Simulation summary

formula	symmetry	theory	volume [Å³ per atom]	experimental value
Ti8CN3	P2/m	DFT (PBEsol)	12	-
TiSi3O8	Immm	SevenNet-l3i5+D3(BJ) (machine-learned potential)	8	-
Li2GaAlO4	C2221	DFT (PBE)	11	-
NbAg7	Im-3m	PET-MAD-S 1.6 (machine-learned potential)	18	-
barium nickel niobate	P-3m1	PBE+U	14	-
delta-hafnium mononitride	-	r2SCAN meta-GGA	11	volume = 11.53 Å³/atom (diffraction)
Mg4InCrO7	P63/mmc	PBE+U	12	-
SnNiPF	P4/mmm	CHGNet 0.3.0 (machine-learned potential)	17	-